First-principles data

* ordered FeSbSe0.75S0.25 (P1), at 5 GPa: PBEsol calculated energy gap 0.57 eV
* Zr4MnPd3 (P4/mmm): PBEsol formation enthalpy -0.51 eV per atom
* Pb2Sn2HgS5 (Cm): PBEsol conduction-band effective mass 0.25 m0
* NaCl-type CdS, biaxial ε_∥ = -1.5%, (110) plane: r2SCAN calculated energy gap 0.62 eV [experiment: unstrained CdS (greenockite, P63mc): band gap = 2.4 eV]
* Sc6AlGaO (P4/nmm): HSE03+SOC (remark: doubtful: it includes the strain energy of another functional's geometry) ΔE relative to the F-43m configuration 0.160 meV/atom
* Tl2CdGeS4 (I-42m): r2SCAN conduction-band effective mass 0.44 m0
* ordered Pb3HgTe0.5S0.5Se3 (I4mm): PBEsol average DOS within approximately ±0.4 eV of the Fermi level 0.227 states/eV per atom
* ordered Hg0.5Zn0.5O (R-3m), biaxial ε_∥ = -1.6%, (10-10) plane: optB88-vdW (remark: doubtful: a label or description may not fit the structure that was computed) conduction-band effective mass 0.39 m0
* Cd5ZnSe5Te (Pmm2): LDA V/N 27.5 Å³ per atom
* C2H10N2O5 (P21212): r2SCAN+D3(BJ) conduction-band effective mass 1.79 m0
* CaLi2Ga (Fm-3m): r2SCAN bulk modulus K 31 GPa
* BaScO6I (P312): SevenNet-0 (machine-learned potential) c44 28.52 GPa, Poisson's ratio (Hill) 0.305, polycrystalline P-wave velocity 4.871 km/s, shear sound speed (polycrystalline) 2.579 km/s, elastic Debye temperature θ_D 338.5 K
* C2F3N (Cmc21), at 3 GPa: r2SCAN+D3(BJ) calculated energy gap 7.42 eV
* C10H12N2O4 (P-1): rVV10 V/N 8.6 Å³ per atom [experiment: volume = 9.23 Å³/atom (294 K, diffraction)]
* CsNa2AsO4 (I-42m): PBEsol c33 54.74 GPa, c44 18.02 GPa, Poisson's ratio (Hill) 0.298, polycrystalline P-wave velocity 4.255 km/s, shear sound speed (polycrystalline) 2.284 km/s, elastic Debye temperature θ_D 296.7 K
* HfPtS2Se2 (Cm), with the lattice vectors of HfSnS2Se2: HSE06 calculated lowest direct band-gap energy E_dir 1.451 eV